First-principles data

formula & symmetry & system & method & computed band gap [eV] & measured \\
\hline
chalcostibite copper antimony disulfide & Pnma, no. 62 & +1.5% strain applied along the [100] axis & r2SCAN meta-GGA & 0.96 & unstrained CuSbS2 (Pnma): band gap = 1.5 eV (approximate) \\
Ca3Zn2Ga & P4/mmm, no. 123 & ε_biax = +1% in the (100) plane & DFT (PBEsol) & 0.00 & - \\
indium(III) antimonide (InSb) & P4/nmm, no. 129 & in the InBi lattice & HISS & 0.00 & unstrained InSb (ZnS type, F-43m): band gap = 0.17 eV (298 K) \\
ZrVSe4 & C2/m, no. 12 & - & PBEsol+DMFT & 0.00 & - \\
HgSnGaF6 & P3, no. 143 & - & HSE06 hybrid DFT & 0.00 & - \\
tellurium (Te) & P3_121, no. 152 & - & HSE06 hybrid DFT & 1.01 & band gap = 0.32 eV (298 K) \\
Sc2InGaN4 & R-3m, no. 166 & - & HSE06 hybrid DFT & 2.88 & - \\
fluorine (F) & R-3m, no. 166 & pressure: 3 GPa & RS-DDH & 9.12 & - \\
Ga2AsN & P-4m2, no. 115 & - & HSE06 hybrid DFT & 0.00 & - \\
Sr2SiS4 & P2_1/m, no. 11 & - & MVS & 3.64 & optical gap = 4.35 eV (roughly, the onset of absorption, at an unstated temperature, by diffuse reflectance, on a powder) \\
CdMgS2 & Pmn21 & - & HSE06 hybrid DFT & 3.01 & - \\
half-Heusler ErPtBi & - & - & HSE12 & 0.00 & - \\